Simulation summary

compound; symmetry; case; method; remark; volume [Å³/atom]; experimental value
Pb7SSe5Te; R3m; -; r2SCAN; -; 29.8; -
HgSc4As4Se; R3m; -; SevenNet-l3i5 (machine-learned potential); -; 29.5; -
B2PAs; Pmc21; +1.2% biaxial strain in the (001) plane; r2SCAN-L; -; 13.0; -
Nb3W3Mo3MnFe2; Imm2; -; r2SCAN; doubtful; 15.2; -
Ba3FeBi2O9; P-3m1; -; HSE06; -; 14.8; -
GaAl3As2Sb2; P3m1; -; r2SCAN; -; 26.1; -
zincblende mercuric selenide; -; -; PBEsol; -; 28.8; volume = 27.98 Å³/atom (diffraction)
Ba2As; I4/mmm; -; HSE06; -; 38.4; volume = 38.07 Å³/atom (diffraction)